DFT results

| Compound | Space group | Functional | Remark | Result | measured |
|---|---|---|---|---|---|
| MoSi2-type OsAl$_{2}$ | - | DFT (r2SCAN) | - | theoretical min. direct gap 1.45 eV | - |
| Yb2Ni12P7 | P-6 | r2SCAN+D4 | - | longitudinal sound velocity 5.78 km/s; shear wave velocity 2.93 km/s; Debye temperature 427 K | - |
| cesium triborate | P2$_{1}$2$_{1}$2$_{1}$ | DFT-PBE | - | heat of formation -2.4 eV per atom | - |
| CsSCN | Pnma | HSEsol | - | Debye temperature 131 K | Debye temperature 132 K (from elastic constants, from room-temperature ultrasonic elastic constants) |
| niobium | - | r2SCAN+rVV10 | - | volume per atom 18 Å3/atom | volume 18.07 Å³/atom (diffraction) |
| t-sodium thiophosphate | - | DFT-PBEsol | the highest of several in any direction | ν$_{LO}$(Γ) 551 1/cm | - |
| FeO | Fm-3m | LAK | - | spin moment at the Fe site 3.55 μB | ordered moment 4.03 μB (for Fe, for the composition Fe₀.₉₉O, at 8 K, by neutron diffraction, on a powder) |
| chalcopyrite copper indium telluride | - | PBE0 | - | bulk modulus K 47 GPa | bulk modulus 36 GPa |
| cubic Laves phase lanthanum dialuminide | Fd$\bar{3}$m | HSEsol | - | heat of formation -0.6 eV per atom | formation enthalpy -36 kcal/mol (298 K) |
| CaZn2N2 | P-3m1 | HSE06+D3 | - | lattice constant a 3.407 angstrom; c-axis length 5.893 angstrom | a = 3.464, c = 6.01 Å (powder X-ray diffraction) |
| cubic sodium tungstate | - | BEEF-vdW | - | volume per atom 14 Å3/atom | volume 13.59 Å³/atom (298 K, diffraction) |
| monoclinic hafnium oxide | P2$_{1}$/c | HSE06, corrected for spin-orbit coupling | - | heat of formation -3.6 eV per atom | formation enthalpy -1144.7 kJ/mol (monoclinic, 298 K) |
| monoclinic CuF2 | P21/c | vdW-DF3-opt2 | - | lattice constant a 3.349 angstrom; b-axis length 4.571 angstrom; c-axis length 5.332 angstrom; ∠(a, c) 120.40 degrees | a = 3.302, b = 4.56, c = 5.352 Å (295 K, powder X-ray diffraction, on the paper's own axes) |
| γ-copper(I) iodide | - | DFT (LDA) | - | bulk modulus K 56 GPa | bulk modulus 36.6 GPa (powder, high-pressure neutron diffraction) |
| body-centered tetragonal niobium dioxide | I4$_{1}$/a | r2SCAN+D3 | - | static dielectric constant ε$_{0}$ 31 | static permittivity 28 (low-temperature phase (distorted rutile), in the basal plane, 298 K, IR reflectance oscillator fit) |
| AlB2-type chromium diboride | - | DFT-PBE | - | lattice constant a 2.956 angstrom; c-axis length 3.047 angstrom | a = 2.969, c = 3.066 Å (θ, AlB2 type) |
| smithsonite (ZnCO3) | R-3c | PBE0 | - | volume per atom 9 Å3/atom | volume 9.39 Å³/atom (diffraction) |
| Ba$_{2}$SmInSe$_{5}$ | Cmc2$_{1}$ | r2SCAN0 | 4f levels left out | theoretical E$_{gap}$ 3.0 eV | - |
| monteponite (cadmium oxide) | - | PBE0 | - | heat of formation -1.1 eV per atom | formation enthalpy -258.4 kJ/mol (298 K, Kubaschewski thermochemical tables) |
| CePt | Cmcm | SCAN | - | spin moment at the Ce site 0.66 μB | - |
| α-lithium nitride | - | AM05 | - | volume per atom 11 Å3/atom | volume 11.36 Å³/atom (diffraction) |
| ruthenium sesquisilicide | Pbcn | r2SCAN0 | - | theoretical E$_{gap}$ 1.8 eV | band gap 1.08 eV (orthorhombic, single crystal, from intrinsic-region resistivity, electrical resistivity) |
| orthorhombic calcium hydride | - | DFT-PBEsol | - | lattice constant a 5.805 angstrom; b-axis length 3.530 angstrom; c-axis length 6.679 angstrom | a = 5.945, b = 3.592, c = 6.805 Å (powder X-ray diffraction, on the paper's own axes) |
| CsGdZnTe$_{3}$ | Cmcm | rVV10 | - | lattice constant a 4.478 angstrom; b-axis length 16.645 angstrom; c-axis length 11.848 angstrom | a = 4.416, b = 16.715, c = 11.699 Å (153 K, X-ray diffraction, on the paper's own axes) |